Formula & Symmetry & Case & Method & Remark & Atomic volume [Å3/atom] & experimental value \\
\hline
indium phosphide InP & R$\bar{3}$m & - & PBE+D3(BJ) & - & 25.7 & InP (F-43m): volume = 25.41 Å³/atom (diffraction) \\
ScAlAs2 & P3m1 & at 4 GPa & AM05 & - & 24.1 & - \\
Nb8C5N & Cmmm & - & PET-OMat-S (machine-learned potential) & - & 12.7 & - \\
Bi & Fm$\bar{3}$m & - & DFT (LDA) & - & 30.0 & Bi (R-3m): volume = 35.38 Å³/atom (diffraction) \\
silver phosphide AgP$_3$ & Pm$\bar{3}$m & - & DFT-PBE & - & 16.3 & - \\
RbAu4Tl6 & P-6m2 & - & DFT-PBEsol & - & 25.5 & - \\
Mg$_3$SiSe & P3m1 & - & DFT-PBEsol & - & 21.1 & - \\
potassium aluminum ruthenium oxide KAlRu$_2$O$_6$ & Imm2 & +0.5% (001) biaxial strain & MACE-MPA-0 (machine-learned potential) & - & 11.2 & - \\
SnTiPbBaO$_6$ & F$\bar{4}$3m & uniaxially strained by -2.4% along [001] & PET-OMAD-S (machine-learned potential) & - & 12.9 & - \\
SnGeTe$_4$ & Cmc2$_1$ & - & DFT (LDA) & - & 28.7 & - \\
Ti$_2$GeO$_6$ & C222 & - & revPBE & - & 19.5 & - \\
Ge3S2Se & P-3m1 & - & MACE-MPA-0 (machine-learned potential) & - & 21.1 & - \\
lithium molybdenum oxide Li$_4$MoO$_4$ & I4/m & - & DFT-PBE & - & 10.6 & - \\
CSi3O8 & Fmm2 & - & SevenNet-l3i5 (machine-learned potential) & - & 15.7 & - \\
titanium silicide TiSi & Cmmm & -1.5% (001) biaxial strain & DFT (LDA) & - & 13.6 & - \\
rocksalt CoO & - & - & DFT-PBEsol & not the ground state & 9.1 & volume = 9.71 Å³/atom (diffraction) \\